DFT results

Crystal	Symmetry	Case	Theory	Remark	Result	measured
Ba-Cu-Sn compound BaCuSn3	I4mm, #107	+0.5% isotropic strain within the (100) plane	LDA	-	electronic DOS in a window of about ±0.2 eV centered on the Fermi energy 0.289 states/eV per atom	-
Ti-V-Ni-Zn compound Ti3VNiZn	Imm2, #44	-	BEEF-vdW	-	electronic DOS in a window of about ±0.4 eV centered on the Fermi energy 1.072 states/eV per atom	-
SrPdAl3	I4mm	+2.25% shear strain between [001] and [110]	PET-OMat-S (machine-learned potential)	-	lowest ω_opt(Γ) (< 0 if imaginary) 101.4 cm^-1	-
palladium diarsenide	C2/c, #15	-	PET-MAD-S 1.6 (machine-learned potential)	-	atomic volume 20.1 Å³ per atom	PdAs2 (Pa-3): volume = 17.87 Å³/atom (diffraction)
trigonal Se	P3121	-3% biaxial strain in the (0001) plane	r2SCAN+D3(BJ)	-	atomic volume 25.8 Å³ per atom	unstrained Se (P3221): volume = 27.10 Å³/atom (diffraction)
sodium tantalum selenide (Na3TaSe4)	I-42m, #121	at a pressure of 1.5 GPa	GGA-PBEsol	-	⟨ε_∞⟩ 4.040; directionally averaged long-wavelength refractive index 2.010; Δn (n_e − n_o) -0.018	-
Ba2AgP	R-3m	-	GGA-PBEsol	-	atomic volume 36.6 Å³ per atom	-
Ga5PBi3Sb	Imm2, #44	-	sX-LDA	-	computed energy gap 0.00 eV	-
AgAuS	P21/m	+1% biaxial strain in the (100) plane	HSE06+D3(BJ)	-	computed E_g^dir 0.535 eV; ΔE vs. the undeformed cell 0.603 meV/atom; average in-plane stress (σ_xx + σ_yy)/2 (tensile > 0) 0.504 GPa	-
GaB4As3PSb	P1	-2.4% uniaxial strain along [100], other dimensions held	r²SCAN	-	computed energy gap 0.98 eV	-
indium aluminum nitride (InAl2N3)	P3m1, #156	at a pressure of 3 GPa	GGA-PBEsol	-	lowest ω_opt(Γ) (< 0 if imaginary) 103.9 cm^-1; average lattice thermal conductivity at 300 K 84.58 W/m-K; phonon thermal conductivity perpendicular to the c-axis at 300 K 105.2 W/m-K; κ_L along the c axis at 300 K 43.37 W/m-K; orientation-averaged phonon thermal conductivity at 300 K for isotopically pure material 85.10 W/m-K	-
lanthanum iron zinc oxide (La2FeZnO6)	R-3, #148	at a pressure of 15 GPa	GGA-PBEsol	-	lowest ω_opt(Γ) (< 0 if imaginary) 73.06 cm^-1	-
strontium bismuth zirconium oxide (SrBi2ZrO6)	R3, #146	at a pressure of 8 GPa	TM	-	computed energy gap 2.93 eV	-
Zr-Co-Fe-Ni compound Zr2Co2FeNi	C2/m, #12	-	GGA-PBEsol	without LO-TO splitting	maximum zone-center phonon frequency (no LO-TO splitting) 320 cm^-1	-
magnesium lanthanum copper phosphide (MgLaCuP2)	P3m1, #156	-	LDA	doubtful	⟨ε_∞⟩ 14.66; directionally averaged long-wavelength refractive index 3.829	-
In3SnGe2Sb3	R3, #146	-	PBEsol+D3(BJ)	-	atomic volume 24.7 Å³ per atom	-
barium molybdenum sulfide (Ba3MoS6)	C2/m, #12	-	r²SCAN	-	atomic volume 28.3 Å³ per atom	-
cadmium yttrium selenide (CdY4Se7)	Cm, #8	with the lattice vectors of MgY4Se7	GGA-PBEsol	-	average distance from each atom to its closest neighbor 2.775 angstrom; average of the 6 shortest interatomic distances from the Cd site 2.788 angstrom	-
zirconium nickel silicide (ZrNi2Si2)	I4/mmm, #139	-	GGA-PBEsol	-	resistivity ρ at 300 K 12.3 micro-ohm cm	-
Ba2BN2H	R-3m, #166	-	GGA-PBEsol	without LO-TO splitting	maximum zone-center phonon frequency (no LO-TO splitting) 1726 cm^-1	-
rubidium palladium hydride (Rb2PdH2)	I4/mmm, #139	-	PET-OMat-S (machine-learned potential)	-	C44 4.55 GPa; ν_H 0.260; longitudinal acoustic velocity (polycrystalline average) 2.509 km s⁻¹; S-wave velocity of the polycrystalline material 1.429 km s⁻¹; Debye temperature derived from elastic moduli 162.8 K	-
Mo-Ni-Ga compound MoNiGa	Imma, #74	-	LDA	doubtful: it includes the strain energy of another functional's geometry	heat of formation -0.26 eV/atom	-
Ca-La-Al compound Ca3LaAl8	P3m1, #156	-	HISS	-	computed energy gap 0.00 eV	-
Mg2Cd3S4Se	R3m, #160	+1.5% isotropic strain within the (10-10) plane	GGA-PBEsol	-	ΔE vs. the undeformed cell 2.654 meV/atom; average in-plane stress (σ_xx + σ_yy)/2 (tensile > 0) 1.156 GPa	-
barium hafnium titanium oxide (Ba3HfTi2O9)	P-3m1, #164	-	r²SCAN	-	computed E_g^dir 2.725 eV	-
TaSc2Ru3	P4/mmm	-	PBEsol+DMFT	-	computed energy gap 0.00 eV	-
Ba4SeTe3	Cmmm	+0.8% biaxial strain in the (001) plane	LDA (VWN)	-	computed E_g^dir 1.527 eV	-
Pt-Ag compound Pt2Ag	P-3m1, #164	-	AM05	-	electronic DOS in a window of about ±0.2 eV centered on the Fermi energy 1.050 states/eV per atom; mean Fermi speed 4.376 10⁵ m/s; intraband plasma frequency ω_p (isotropic average) 7.086 eV; in-plane Drude plasma frequency 7.699 eV; c-axis Drude plasma frequency 5.665 eV; directionally averaged resistivity–mean free path product 6.090 10⁻¹⁶ Ω m²	-
Ti-In compound TiIn	P4/mmm, #123	-	HSE	-	lowest ω_opt(Γ) (< 0 if imaginary) 174.4 cm^-1	-
cobalt palladium silicide (CoPdSi)	F-43m, #216	-	GGA-PBEsol	-	C44 49.10 GPa; ν_H 0.348; longitudinal acoustic velocity (polycrystalline average) 5.954 km s⁻¹; S-wave velocity of the polycrystalline material 2.872 km s⁻¹; Debye temperature derived from elastic moduli 404.9 K	-
rubidium magnesium cadmium fluoride (Rb2MgCdF6)	Fm-3m, #225	-	WC	without LO-TO splitting	maximum zone-center phonon frequency (no LO-TO splitting) 492 cm^-1	-
Al4P3As	R-3m, #166	-	HSE	-	C33 187.7 GPa; C44 65.54 GPa; ν_H 0.249; longitudinal acoustic velocity (polycrystalline average) 7.459 km s⁻¹; S-wave velocity of the polycrystalline material 4.311 km s⁻¹; Debye temperature derived from elastic moduli 560.0 K	-